Within SevenNet-0 (machine-learned potential), orthorhombic perovskite MgGeO₃ is found to have a lowest zone-center optical phonon frequency (negative if imaginary) of -63.01 cm-1.
Experimentally, Rb0.5K0.5Cl (alloy, rock salt, Fm-3m) has a density of 2.434 g/cm³ (300 K, X-ray density). Within DFT (PBEsol), ordered Rb₀.₅K₀.₅Cl (R3̄m, no. 166) is found to have a lattice parameter a of 4.509 Å, a c-axis lattice parameter of 22.15 Å, a crystal density of 2.497 g/cm³, a mean distance to the closest neighbouring atom of 3.166 Å and a minimum interatomic distance of 3.140 Å.
Within r2SCAN meta-GGA, the (100) face of InCl (Cmcm, no. 63) (t_film = 8.6 Å) is found to have a surface formation energy of 0.15 J m-2.
CoNi₆ (C2/m, no. 12) was studied in PET-OMat-S (machine-learned potential) (remark: without LO-TO splitting), where its top zone-centre optical mode equals 281 cm-1.
As substituting for S in a sheet of GaS (under +1.2% of biaxial strain in its plane, 12.5% As) was studied in DFT (PBE), where its total magnetic moment per cell equals 1 Bohr magnetons and its maximum local spin moment equals 0.163 Bohr magnetons.
Measurements on bulk ZnS (4H, P63mc) find a band gap of 3.85 eV. The (101̄0) face of 4H-ZnS (t_film = 13.3 Å) was studied in PBEsol+D3, where its calculated bandgap equals 1.77 eV.
Within r2SCAN meta-GGA, a neutral Mg-on-Li antisite defect in Nowotny–Juza LiMgAs (48 atoms per supercell) (remark: doubtful: the moment doesn't fit the electron count, so bands are partly filled on this k-mesh) is found to have a total magnetic moment per cell of 0.776 Bohr magnetons and a maximum local spin moment of 0.004 Bohr magnetons.
A 2D slab of ordered In₀.₅Ga₀.₅Se (Pm, no. 6) (N = 2 layers) was studied in HSE06@PBE, where its calculated lowest direct bandgap equals 1.847 eV.
Within r2SCAN meta-GGA, Ir at the Pt position in Pt₂B (P6₃/mmc, no. 194) (25% Ir doping) is found to have a density of states within about 0.4 eV of the Fermi energy of 0.474 states/eV per atom.
Within rev-vdW-DF2, N at the S position in TiMoS₂Te₂ (P6̄m2, no. 187) (1 out of 8) is found to have a lattice parameter a of 3.273 Å, a c-axis lattice parameter of 13.57 Å, an average of the 3 shortest interatomic distances from the doping site of 2.036 Å and a ΔV/V (per-atom volumes) of -2.445 %.
The (100) surface of monoclinic InGaO3 (C2/m) (12.7 Å film) was studied in DFT (PBEsol), where its valence band maximum below the vacuum level equals 6.74 eV.
A sheet of Mo3SSe3Te2 (Cm) (2 layers) was studied in PBE+D3(BJ), where its mean distance to the closest neighbouring atom equals 2.525 Å, its thickness t measured between outermost atomic centres equals 10.34 Å and its average layer-to-layer distance equals 6.622 Å.
Experiment gives bulk Ga2O3 (β, C2/m) an optical gap of 4.7 eV (single crystal, (100) face, UV transmission). The (100) face of beta-Ga₂O₃ (t_film = 11.9 Å) was studied in HSE06@PBE, where its calculated bandgap equals 3.97 eV.
Measurements on Si2N2O (Cmc21) find a formation enthalpy of -888 kJ/mol (powder, 298.15 K, Knudsen-cell mass spectrometry). Within DFT-LDA, Si2N2O (Cmc21) (remark: doubtful: it includes the strain energy of another functional's geometry) is found to have a formation energy from the elements of -2.07 eV atom⁻¹.
AlIn3Ga2As6 (P1) was studied in PBE+D3 (remark: doubtful: it includes the strain energy of another functional's geometry), where its mixing enthalpy with respect to Imm2 In₂GaAs₃ and Imm2 Al₂GaAs₃ equals 4.535 meV atom⁻¹.
Experiment gives NbNO (P21/c) an optical gap of 2.1 eV (at an unstated temperature, on a film). Within HSE06@PBE, the (110) surface of NbNO (I41md) (4.2 Å film) is found to have a calculated lowest direct bandgap of 2.633 eV.
The (110) face of NaFeF₃ (Cmcm, no. 63) (t_film = 6.0 Å) was studied in r2SCAN+rVV10 (remark: doubtful: it includes the strain energy of another functional's geometry), where its surface formation energy equals 0.57 J m-2.
HfNb₂C₃ (C2/m, no. 12) was studied in PET-OMAD-S (machine-learned potential), where its formation energy from the elements equals -0.79 eV atom⁻¹.
The (100) face of rutile MoO₂ (P4₂/mnm, no. 136) (t_film = 11.7 Å) was studied in DFT (PBE), where its surface formation energy equals 1.17 J m-2.
Within DFT (PBE), ScLaBiFeO6 (R3) (remark: not the ground state; doubtful) is found to have a direction-averaged hole mass mh (harmonic mean) of 3.479 m₀.
C substituting for N in Ge3N4 (I-43d) (1 in 16) was studied in MACE-MPA-0 (machine-learned potential), where its ΔE_sub equals 2.12 eV.
Within DFT (PBEsol), the (100) face of Co₃Pd (Imm2, no. 44) (t_film = 3.9 Å) is found to have a WF of 4.66 eV.
The (10-11) surface of hcp Cu (P63/mmc) (7.9 Å film) was studied in DFT (PBE), where its mean distance to the closest neighbouring atom equals 2.537 Å, its slab thickness between the outermost nuclei equals 6.106 Å and its minimum interatomic distance equals 2.525 Å.
Experimentally, WS2 (R3m) has an ionisation energy of 5.74 eV (film, 1 layer). A 2D slab of 3R-WS₂ (R3m, no. 160) (N = 2 layers) was studied in HSE06@PBE (remark: doubtful), where its valence band maximum below the vacuum level equals 5.42 eV.
Within PBE0@PBE, a 2D slab of Sn₂PtS₂Se₄ (Cm, no. 8) (N = 2 layers) (remark: doubtful) is found to have a valence band maximum below the vacuum level of 6.56 eV.
The (110) face of TiNbRu₂ (Fm3̄m, no. 225) (t_film = 8.9 Å) was studied in DFT (PBE), where its mean distance to the closest neighbouring atom equals 2.623 Å, its slab thickness between the outermost nuclei equals 6.763 Å and its minimum interatomic distance equals 2.524 Å.
The (010) face of CaAg (Cmcm, no. 63) (t_film = 5.7 Å) was studied in PW91 (remark: doubtful: it includes the strain energy of another functional's geometry), where its surface formation energy equals 0.51 J m-2.
Within DFT (PBEsol), a neutral Br vacancy in K2BrCl (P4/mmm) (32-atom cell) is found to have a calculated maximum bandgap in the neighbourhood of the Fermi energy of 3.567 eV and a calculated HOMO-LUMO energy gap ΔEHL of 0.194 eV.
In the lab, Cs2SiF6 (Fm-3m) shows a volume of 19.52 Å³/atom (diffraction). Cs₂SiF₆ (Fm3̄m, no. 225) was studied in DFT (PBEsol), where its average volume per atom equals 19.2 Å^3/atom.
The (010) surface of PdPt2Co3O6 (C2/m) (12.7 Å film) was studied in DFT-LDA, where its density of states within about 0.2 eV of the Fermi energy equals 0.465 states/eV per atom, its spin polarization near the Fermi level equals -27.60 % and its maximum local spin moment equals 1.478 Bohr magnetons.
Sn₃SeTe₂ (C2/m, no. 12) was studied in DFT (PBEsol), where its calculated bandgap equals 0.00 eV.
The (112̄0) face of SrLa (P6̄m2, no. 187) (t_film = 7.7 Å) was studied in DFT (PBE) (remark: doubtful: it includes the strain energy of another functional's geometry), where its surface formation energy equals 0.54 J m-2.